DFT results

formula; symmetry; case; functional; calculated band gap [eV]; measured
cubic perovskite PbSnO3; #221; using the CaSnO3 cell parameters; GW (G0W0 from PBE); 2.86; unstrained PbSnO3 (Fd-3m): band gap = 2.8 eV (powder, UV-vis diffuse reflectance)